Within HSE06+D3(BJ), 2H-WSe$_{2}$ (P6$_{3}$/mmc, #194) (sheared by +4.5% between the [11-20] and [0001] axes) is found to have a calculated minimum direct energy gap of 1.943 eV. In experiments on WSe2 (P63/mmc), the smallest direct gap is 1.69 eV (as the energy of the A exciton, extrapolated to 0 K, by reflectance contrast spectroscopy, on a flake 20 nm thick).